Computed values

- MnSn2Se3S3 (#8): rVV10 (remark: without LO-TO splitting) top zone-centre optical mode 287 cm-1
- D03 Fe3Ge, in the ferromagnetic phase: PBEsol density of states within about 0.2 eV of the Fermi energy 0.776 states/eV per atom, ⟨vF⟩ 2.742 10⁵ m/s, spin polarisation in the vicinity of the Fermi level -18.20 %, largest local spin magnetic moment μ_spin 2.528 μB; vs observed: Fe3Ge (Pm-3m): ordered moment = 2.2 μB (for Fe, by magnetisation measurements)